{"compound": "SiF3CH3 adsorbed on Si-terminated Mo3Si(110)", "method": "detailed balance with unit sticking on rev-vdW-DF2", "remark": "this method missed its lab check on binding energies", "log10 of the desorption rate constant in s⁻¹ (200 °C)": 12.7, "log10 of the desorption rate constant in s⁻¹ (300 °C)": 13.1, "log10 of the desorption rate constant in s⁻¹ (400 °C)": 13.3}
{"compound": "a-InGaO (In:Ga = 3:1)", "system": "O atom (bonded to 2 In and 1 Ga; 3.78 Å from the defect) at an O vacancy holding two H (charge 0; as two H on metals; the missing O was bonded to 2 In and 2 Ga; nearest metals Ga at 2.1 Å, In at 2.1 Å, Ga at 2.2 Å, In at 2.5 Å and Ga at 3.3 Å)", "method": "r2SCAN", "remark": "not checked against measurements; a learned potential made the glass; with the core hole its sign may differ", "initial-state O 1s binding-energy shift (relative to its element's mean in the defect-free film) [eV]": -0.33, "initial-state O 1s binding-energy shift (relative to the same atom without the defect) [eV]": -0.04}
{"compound": "InGaZnO4 (amorphous)", "system": "O atom (neighbours Ga at 1.89 Å (which has 5 O), Zn at 1.91 Å (4 O), In at 2.02 Å (5 O)), pristine, quenched model 7, 1 eV broadening, energies calibrated against the measured ZnO peak", "method": "LAK with a full core hole on r²SCAN geometries", "remark": "such values missed their lab check; a learned potential made the glass", "onset of the O K-edge absorption (where the cross-section reaches 0.25 Mb) [eV]": 531.48, "centroid of the O K-edge absorption (over 528 to 548 eV) [eV]": 538.88, "peak energy of the O K-edge absorption (1st of 3 peaks) [eV]": 534.2, "peak energy of the O K-edge absorption (2nd of 3 peaks) [eV]": 537.3, "peak energy of the O K-edge absorption (3rd of 3 peaks) [eV]": 539.3}
{"compound": "polar orthorhombic Hf0.5Zr0.5O2 (space group 29) with a cation-site Sn fraction of 6.25%", "system": "(001) layer biaxially strained by 0%, one Hf15Zr15Sn2O64 quasirandom cell, no configurational averaging", "method": "r²SCAN+rVV10", "mean Bader charge of Sn [e]": 2.60, "mean Bader charge of Hf [e]": 2.73, "mean Bader charge of Zr [e]": 2.69, "mean Bader charge of O [e]": -1.35}
{"compound": "H-terminated Si(001)-(2×1) except at the reaction site", "system": "reaction SiH2* → Si* + H2(g) (elimination from an adsorbed fragment; the group's H leaves with one of its own H atoms) bridging neighbouring atoms of two dimers in one row (Si and Si), 2.36 nm² surface cell", "method": "rev-vdW-DF2//r²SCAN+rVV10", "remark": "not checked against measurements", "reaction energy (to the separated products) [eV]": 1.15, "reaction energy (to the adsorbed products, before desorption) [eV]": 1.12, "desorption energy of the gaseous product [eV]": 0.02}
{"compound": "clean (-111)-oriented monoclinic ZrO2 surface", "system": "surface O atom (bonded to 3 Zr, and to C of the adsorbate; 0.4 Å below the adsorbate-free surface's top heavy atom) beside intact adsorbed acetic acid, adsorption density 0.75 nm⁻²", "method": "r²SCAN on r²SCAN+rVV10 geometries", "remark": "at best metastable, as a reacted form is lower", "Bader charge of O (ground state) [e]": -1.29, "Bader charge of O (with the core hole, counting its charge) [e]": -0.77}
{"compound": "a-In–Ga–Zn–O with cation ratio In:Ga:Zn = 2:2:1", "system": "Ga atom (neighbours O at 1.83, 1.93, 1.93, 2.00 and 2.09 Å; nearest metal In at 3.06 Å; 4.19 Å from the defect) at interstitial H (charge 0; as H on metal; nearest metals Zn at 1.7 Å, Ga at 1.9 Å, In at 2.9 Å, Ga at 3.1 Å and In at 3.1 Å)", "method": "LAK on r²SCAN geometries", "remark": "a learned potential made the glass; the structure isn't a minimum in HSE06; the isotropic part lacks core polarization; this form is never the stable one in HSE06", "isotropic ⁶⁹Ga hyperfine coupling [MHz]": -35.2, "principal ⁶⁹Ga hyperfine value (smallest in size) [MHz]": -33.5, "principal ⁶⁹Ga hyperfine value (middle in size) [MHz]": -35.7, "principal ⁶⁹Ga hyperfine value (largest in size) [MHz]": -36.2}
{"compound": "bare Si0.25Ge0.75(001)-2×1 surface, epitaxially strained to silicon (−3.0%)", "system": "reaction Si2H6(g) → Si2H5* + H* (dissociative adsorption) at the two atoms of one dimer (bare Si and bare Si), 2.36 nm² surface cell", "method": "transition-state theory on rev-vdW-DF2//r²SCAN+rVV10", "remark": "r2SCAN+rVV10 missed its lab check on barriers; one random arrangement of the alloy", "log10 of the rate of crossing the barrier in s⁻¹ (from the gas at 1 Torr, per free site, 300 °C)": 2.7, "log10 of the rate of crossing the barrier in s⁻¹ (from the gas at 1 Torr, per free site, 400 °C)": 2.5, "log10 of the rate of crossing the barrier in s⁻¹ (from the gas at 1 Torr, per free site, 500 °C)": 2.4, "log10 of the rate constant of crossing the barrier in s⁻¹ (from the adsorbed state, 300 °C)": 9.0, "log10 of the rate constant of crossing the barrier in s⁻¹ (from the adsorbed state, 400 °C)": 9.5, "log10 of the rate constant of crossing the barrier in s⁻¹ (from the adsorbed state, 500 °C)": 9.8}
{"compound": "hexafluoroacetylacetone (enol) adsorbed on bare bixbyite Y2O3(111)", "system": "coverage 0.52 per nm², intact", "method": "RPBE-D3//r²SCAN+rVV10", "remark": "not checked against measurements; at best metastable, as a reacted form is lower in r2SCAN+rVV10", "adsorption energy (negative if bound) [eV]": -2.18}
{"compound": "Si-Si bond cleavage in Si(SiH3)F2-SiH3 (a cluster model of silicon) by OH⁻ in aqueous solution", "system": "3 additional explicit water molecules, 1 M etchant, associative mechanism", "method": "ωB97M-V/SMD//B3LYP-D4", "remark": "this method missed its lab check", "Gibbs energy of the product complex relative to the separated reactants (25 °C) [kJ/mol]": -175.0}
{"compound": "gaseous Si(NMe2)3(OH)", "system": "name: tris(dimethylamino)(hydroxy)silane", "method": "ωB97M-V without VV10//ωB97X-D3(BJ)", "remark": "not checked against measurements", "mean static electronic polarizability [Å³]": 19.2}
{"compound": "(0001)-oriented β-Si3N4 with 6.0 NH2 and 6.0 NH surface species per nm²", "system": "band of the bend of NH bonded to Mo and N (mixed with the rock of NH2 bonded to N; the higher in wavenumber of 2 such; one mode per cell) at the reacting site after the step N-MoF5* + N2H4 → N-MoF4(NHNH2)* + HF (earlier: MoF6 binds at N-H and loses F as HF; one surface proton had also moved), cell area 1.5 nm²", "method": "r²SCAN+rVV10", "remark": "the product may have lower forms", "share of the named motion in the band [%]": 47}
{"compound": "zinc blende Ga0.75Sc0.25N doped with 12.5% La on the cation sites", "system": "0 GPa, Ga30Sc12La6N48 quasirandom supercell, single configuration", "method": "r2SCAN", "remark": "not checked against measurements", "energy relative to the wurtzite phase [meV per formula unit]": 55.1}
{"compound": "Cl substituting for Si at the (112)[1-10] symmetric tilt grain boundary in C11b MoSi2", "system": "1.22 solute atoms per nm²", "method": "LAK + Landauer transport", "remark": "the same calculation in r2SCAN missed its lab check on pure metals' clean boundaries; may not be converged; sensitive to the cell, as the crystal has few channels", "specific resistance added to the clean boundary's [fΩ m²]": 3.1, "specific resistance [fΩ m²]": 19.5, "mean electron reflection probability [%]": 69.4, "Landauer conductance per area [×10¹⁵ S/m²]": 0.03556}
{"compound": "Y-doped, O-deficient tetragonal HfO2 (P42/nmc) with Y on 6.25% of cation sites and compensating vacancies on 1.56% of O sites", "system": "ε_xx = ε_yy = +2% referred to the polar phase's (001) plane, this phase's own lowest-energy orientation, one SQS realization, Hf30Y2O63", "method": "r²SCAN+rVV10", "remark": "this method missed its lab check; the tetragonal cell is distorted, and is tetragonal only on average", "mean static permittivity (at fixed strain)": 26.6, "static permittivity normal to the film (at fixed strain, with its fourfold axis in the film's plane)": 26.8, "lowest principal static permittivity (at fixed strain)": 17.0, "middle principal static permittivity (at fixed strain)": 26.5, "highest principal static permittivity (at fixed strain)": 36.3}
{"compound": "Co(iPr-amd)2/purge/Si2H6/purge thermal ALD process for CoSi2 on CoSi2(111) (Si termination)", "system": "doses: 10 Pa for 2 s then 100 Pa for 10 s, with 5 s purges, iPr-amd: N,N'-diisopropylacetamidinate", "method": "a mean-field microkinetic model on optB88-vdW//rev-vdW-DF2 (worse than guessing on published processes)", "remark": "this model missed its lab check; growth from the precursor alone may be false; the precursor already loosens a ligand as it lands; the model has no sink for the precursor's carbon, so any that stays limits growth; saturation is unsure, as dense layers rebuild the surface; unlimited, CVD-like growth from an endless supply of gas, with solid C favoured", "net Co growth per cycle (300 °C) [atoms/nm²]": 1.8, "net Si growth per cycle (300 °C) [atoms/nm²]": 3.6}
{"compound": "gas-phase reaction ZnMe → Zn + Me", "method": "ωB97M(2)//PBE0-D3(BJ)", "bond dissociation enthalpy at 298 K [kJ/mol]": 72.2}
{"compound": "the first transition state in the aqueous cleavage of the B-O bond of B(OH)2-OPO(OH)2 (a cluster model of borophosphosilicate glass) by water (helped by H3PO4)", "system": "3 further explicit waters, etchant at 1 mol/L, associative path; at this point: B-O forms", "method": "B3LYP-D4/C-PCM", "B-O distance (bond to the leaving group) [Å]": 1.433, "magnitude of the imaginary frequency [cm-1]": 210, "B-O distance (forming bond) [Å]": 1.988, "angle between the forming bond and the bond to the leaving group [degrees]": 94}
{"compound": "aqueous cleavage of the Si-O bond of Si(CH3)-O at a corner of the cage Si4O6, whose other corners bear H (a cluster model of a low-k organosilicate) by HF with H3O⁺", "system": "1 M pre-complexed etchant, +3 explicit H2O, associative route", "method": "ωB97M-V/SMD//B3LYP-D4", "remark": "this method missed its lab check; the change with temperature is unreliable", "Gibbs energy barrier at 80 °C (largest rise from the reactants or any minimum reached first) [kJ/mol]": 85.8, "log10 of the Eyring rate per bond in s⁻¹ (80 °C, 1 mol/L of preassociated etchant)": 0.2}
{"compound": "an O vacancy with added 2 H near the interface of amorphous HfO2 on amorphous In2O3", "system": "0.6 Å into the amorphous In2O3 from interface 1", "method": "TASK", "remark": "one site in one model; a metastable level in HSE06; the glass itself may hold the carrier; the passivant doesn't stay bonded at the defect; the same calculation in HSE06 missed its lab check", "transition level above valence band of amorphous In2O3 (+3/+2) [eV]": 0.51}
{"compound": "RhSi", "space_group": "Pnma", "method": "RPBE + defect scattering theory", "remark": "not checked against measurements; this defect holds the excess only below a site fraction of about 5e-07 at 400 °C; only the initial slope, as a whole at.% may add far less", "residual resistivity per at.% of excess Rh (dilute limit, with Si vacancy as the compensating defect) [μΩ cm]": 604}
{"compound": "a-SiO2 with 4.1 surface OH sites per nm²", "system": "band of the Si-O stretch of O bonded to Hf and Si (the lower in wavenumber of 2 such; one mode per cell) at the reacting site after the step O-H* + O-Hf(NEtMe)3* → (O)2Hf(NEtMe)2* + HNEtMe (earlier: Hf(NEtMe)4 binds at O-H and loses NEtMe as HNEtMe), cell area 1.5 nm²", "method": "rev-vdW-DF2", "remark": "such values missed their lab check in r2SCAN+rVV10; one small patch, and a learned potential made the glass; the product may have lower forms", "harmonic wavenumber [cm-1]": 937}
{"compound": "V2C", "space_group": "Pbcn", "system": "axes a < c < b", "method": "r2SCAN", "lattice constant a [Å]": 4.511, "lattice constant b [Å]": 5.738, "lattice constant c [Å]": 5.002, "experimental value": "a = 4.567, b = 5.744, c = 5.026 Å (diffraction, on the paper's own axes)"}
{"compound": "wurtzite-structure AlN with 8.33% of its cation sites occupied by La", "system": "(0001) layer biaxially strained by -3%, one Al44La4N48 quasirandom cell, no configurational averaging", "method": "r²SCAN+rVV10", "volume per cation site [Å³]": 21.30, "c/a ratio": 1.677, "mean internal parameter u": 0.3741, "mean in-plane stress (positive if tensile) [GPa]": -13.4}
{"compound": "gas-phase dissociation GaH2Ph⁻ → GaH2 + Ph⁻", "method": "ωB97M-V//ωB97X-D3(BJ)", "remark": "not checked against measurements", "dissociation energy at 0 K [eV]": 2.94}
{"compound": "polar orthorhombic (Pca21) Hf0.5Zr0.5O2 with N on 1.56% of the anion sites and F on 1.56% of the anion sites", "system": "σ = 0, Hf16Zr16O62NF SQS (one configuration), monodomain, direction 1 = longest axis, direction 3 = +P defined from the fluorite structure", "method": "r²SCAN+rVV10", "remark": "not checked against measurements", "elastic constant C44 [GPa]": 92, "elastic constant C55 [GPa]": 93, "elastic constant C66 [GPa]": 132}
{"compound": "gaseous BMe2(StBu)", "system": "name: (tert-butanethiolato)dimethylborane", "method": "B2GP-PLYP-D3(BJ)//ωB97X-D3(BJ)", "remark": "not checked against measurements; the ion is at best metastable", "adiabatic electron affinity [eV]": -0.63, "anion vertical detachment energy [eV]": 0.28}
{"compound": "a regular Al-O bond near the interface of amorphous Al2O3 on bixbyite In2O3(001)", "system": "2.8 Å into the amorphous Al2O3 from interface 1, total charge 0, reaction: Al-O + H2 → Al-H + H-O", "method": "r²SCAN + harmonic transition-state theory", "remark": "one path at one site in one model; the bonds that change differ from those named; only H's modes are counted; no tunnelling; not checked against measurements", "kinetic isotope effect on the forward rate, hydrogen over deuterium (at 125 °C)": 2.9, "kinetic isotope effect on the forward rate, hydrogen over deuterium (at 400 °C)": 2.3, "kinetic isotope effect on the reverse rate, hydrogen over deuterium (at 125 °C)": 3.9, "kinetic isotope effect on the reverse rate, hydrogen over deuterium (at 400 °C)": 2.4}
{"compound": "clean Co(0001)", "system": "N atom (in C6H18N3Si; bonded to 2 C and Si) of reacted SiH(NMe2)3 (split into C6H18N3Si (on Co) and H (on Co)), adsorption density 1.19 nm⁻²", "method": "r²SCAN ΔSCF on r²SCAN+rVV10 geometries", "remark": "not checked against measurements; other products may be lower; the hole is probably overscreened in this small cell", "core-level N 1s binding-energy shift (relative to N bonded to 2 C and Si in gaseous SiH(NMe2)3, after adding the adsorbate-free surface's work function) [eV]": -0.30, "final-state (screening) part of the N 1s shift (relative to N bonded to 2 C and Si in gaseous SiH(NMe2)3, after adding the adsorbate-free surface's work function) [eV]": -1.85}
{"compound": "rock salt GaN with Zr on 6.25% of the cation sites and compensating vacancies on 2.08% of the cation sites", "system": "stress-free, one quasi-random Ga44Zr3N48 cell", "method": "HSE06 on r²SCAN+rVV10 geometries", "remark": "not checked against measurements", "highest filled level relative to the wurtzite phase's (aligned at the anions) [eV]": -0.71, "lowest empty level relative to the wurtzite phase's (aligned at the anions) [eV]": -1.01}
{"compound": "Ru(EtCp)2 adsorbed on Ru(0001), with a full layer of H in fcc hollows", "system": "intact molecule, surface coverage 0.99 nm^-2", "method": "vdW-DF2", "remark": "not checked against measurements", "adsorption energy (negative if bound) [eV]": -0.86}
{"compound": "fluorite-type platinum dialuminide", "space_group": "#225", "method": "r²SCAN+SOC", "remark": "not checked against measurements", "ballistic conductance per area (across the (001) plane) [×10¹⁵ S/m²]": 0.866, "ballistic conductance per area (across the (110) plane) [×10¹⁵ S/m²]": 0.860, "ballistic conductance per area (across the (111) plane) [×10¹⁵ S/m²]": 0.896, "ballistic conductance per area (mean over all planes) [×10¹⁵ S/m²]": 0.875}